First-principles data

| Compound | Symmetry | System | experimental value | Method | Remark | Result |
|---|---|---|---|---|---|---|
| SrScIO₆ | P312, no. 149 | - | - | r²SCAN | - | magnetic moment 0.00 μB per atom |
| TeSO | P1, no. 1 | - | - | r2SCAN+rVV10 | - | formation energy -0.54 eV per atom |
| C15 ScNi₂ | - | - | volume = 13.84 Å³/atom (diffraction) | r²SCAN | - | volume 13.4 Å³ per atom |
| Co₂ZnAl intermetallic | Fm-3m, no. 225 | double counting: fixed, bands: pbesol, kelvin: 600 | - | PBEsol+DMFT at 600 K with a fixed double counting | - | magnetic ions' share of the states at the poorer edge of the gap by DMFT, taken as 0 if there is no gap or a wide band sets it 0.00 % |
| WBO₄ | I4₁/amd, no. 141 | - | - | r²SCAN | - | largest atomic moment 0.43 μB; magnetisation 0.00 T; lead of parallel spins over the best other order -82 meV per magnetic atom |
| zinc tantalum nitride (ZnTaN₂) | P3m1, no. 156 | - | - | r²SCAN | - | volume 12.4 Å³ per atom |
| Mn₂IrPt intermetallic | Cmmm, no. 65 | - | - | r²SCAN | - | shear modulus 107 GPa; Young's modulus 270 GPa |
| titanium vanadium sulfide (TiV₂S₇) | P-1, no. 2 | - | - | r2SCAN+rVV10 | the magnetic order is undecided | largest atomic moment 1.21 μB; magnetisation 0.13 T; size of the spin polarisation at Fermi level 98 %; lead of parallel spins over the best other order 0.0 meV per magnetic atom |
| magnesium cobalt telluride (MgCoTe₃) | C2/m, no. 12 | - | - | r2SCAN+rVV10 | - | formation energy -0.37 eV per atom |
| NbInSn intermetallic | P-1, no. 2 | - | - | r²SCAN | - | density 8.02 g/cm³; energy above competing phases 20 meV/atom; cohesive energy 4.14 eV/atom; states at Fermi level 0.45 per eV per atom |
| alpha-cristobalite SiO2 | P41212 | - | formation enthalpy = -909 kJ/mol (α-cristobalite, 298 K) | PBE0 | - | formation energy -2.93 eV per atom |
| terbium titanium vanadium nitride (TbTiVN₄) | P-1, no. 2 | - | - | r²SCAN | - | formation energy -1.55 eV per atom |
| Ge2S4F | C2221 | - | - | r2SCAN+rVV10 | - | formation energy -0.73 eV per atom |
| SiB₂O₅ | C222₁, no. 20 | no spin | - | r2SCAN+rVV10 | - | computed least direct gap 6.57 eV |
| Ga3AlO6 | P-1 | (010) surface | - | r²SCAN | - | ionization energy 7.20 eV |
| vanadium molybdenum selenide (V₂MoSe₆) | Cmcm, no. 63 | - | - | r2SCAN+rVV10 | - | magnetic moment 0.00 μB per atom |
| zirconium tantalum carbide (ZrTa₅C₂) | C2, no. 5 | - | - | r²SCAN | - | density 13.49 g/cm³; energy above competing phases 153 meV/atom; cohesive energy 7.97 eV/atom; states at Fermi level 0.45 per eV per atom |
| VMn₃Pd₂ intermetallic | Cmmm, no. 65 | - | - | r²SCAN | - | density 8.09 g/cm³; energy above competing phases 39 meV/atom; cohesive energy 4.16 eV/atom; states at Fermi level 0.27 per eV per atom |
| ordered GeSe₀.₈S₀.₂ | Pnma, no. 62 | - | - | r2SCAN+rVV10 | - | formation energy -0.20 eV per atom |
| lithium tin sulfide (Li₂Sn₃S₄) | R-3m, no. 166 | (10-11) face | - | r2SCAN+rVV10 | perhaps lowered by a distortion | surface energy 0.19 J/m² |
| CuGaAs₂Se₂ | Cm, no. 8 | - | - | r²SCAN | - | density 5.13 g/cm³; energy above competing phases 128 meV/atom; cohesive energy 3.18 eV/atom |
| Cu2CoScO5 | C2/c | - | - | r2SCAN+U | - | formation energy -1.74 eV per atom |
| Ba2Nb2O5 | I4/mmm | - | - | r²SCAN | - | formation energy -2.85 eV per atom |
| zinc titanium nitride (ZnTi₅N₆) | C2/m, no. 12 | - | - | PBEsol+DMFT at 600 K | - | magnetic ions' share of the states at the poorer edge of the gap by DMFT, taken as 0 if there is no gap or a wide band sets it 0.00 % |